Computed values

We ran r2SCAN meta-GGA on a two-dimensional (2D) nanosheet of MoW2S3Se3 (uniaxial strain ε_yy = +3.6%, y in-plane and ⊥ shortest lattice vector) and found that its in-plane transverse strain is -0.731 %.
We ran PBE+U on cubic CrK3F6 in Fm-3m and found that its V/N is 17.7 Å³/atom.
We ran DFT (PBEsol) on trigonal GaCu2ScO4 in P-3m1 (remark: doubtful) and found that its harmonic mean of the directional hole effective masses is 1.042 m_0.
In experiments on AlN (Fm-3m), the bulk modulus is 295 GPa (powder, diamond anvil cell equation of state). We ran DFT (PBE) on cubic aluminium nitride in Fm-3m and found that its incompressibility is 246 GPa.
We ran DFT-LDA on Hf3V2N5 in Immm (on the lattice of Hf3Zr2N5) (remark: doubtful) and found that its net magnetic moment μ is 0.10 μB/atom.
When orthorhombic AlB3N3P in Imm2 is calculated with HSE06@PBE, the calculated bandgap is 1.92 eV.
We ran DFT (PBE) on trigonal ScLaF6 in P-3m1 (using the LuScF6 cell parameters) and found that its mean nearest-neighbor separation is 2.148 Å and its mean distance between the lanthanum site and the 8 closest atoms is 2.313 Å.
We ran GFN1-xTB (tight binding) on cubic Cu4ICl3 in P-43m (biaxial ε_∥ = -1%, (111) plane) and found that its average electron effective mass is 0.34 m_0.
When α-plumbous oxide in P4/nmm (biaxial ε_∥ = -1%, (001) plane) is calculated with r²SCAN+D3(BJ), the strain-induced change in total energy is 1.657 meV atom⁻¹ and the average in-plane stress (tensile positive) is -1.301 GPa.
When a two-dimensional (2D) nanosheet of Sc2Sb2S3Te3 is calculated with DFT (PBEsol), the cell parameter a is 3.924 Å, the b lattice parameter is 7.035 Å, the mean nearest-neighbor separation is 2.643 Å and the thickness d from the bottommost to the topmost atom is 7.163 Å.
We ran r²SCAN+SOC on rhombohedral Ga2In3N5 in R3m (remark: doubtful: the gap is so narrow that the bands may be inverted) and found that its average electron effective mass is 0.04 m_0.
We ran DFT (PBE) on FeB-type titanium monosilicide in Pnma and found that its V/N is 15.0 Å³/atom.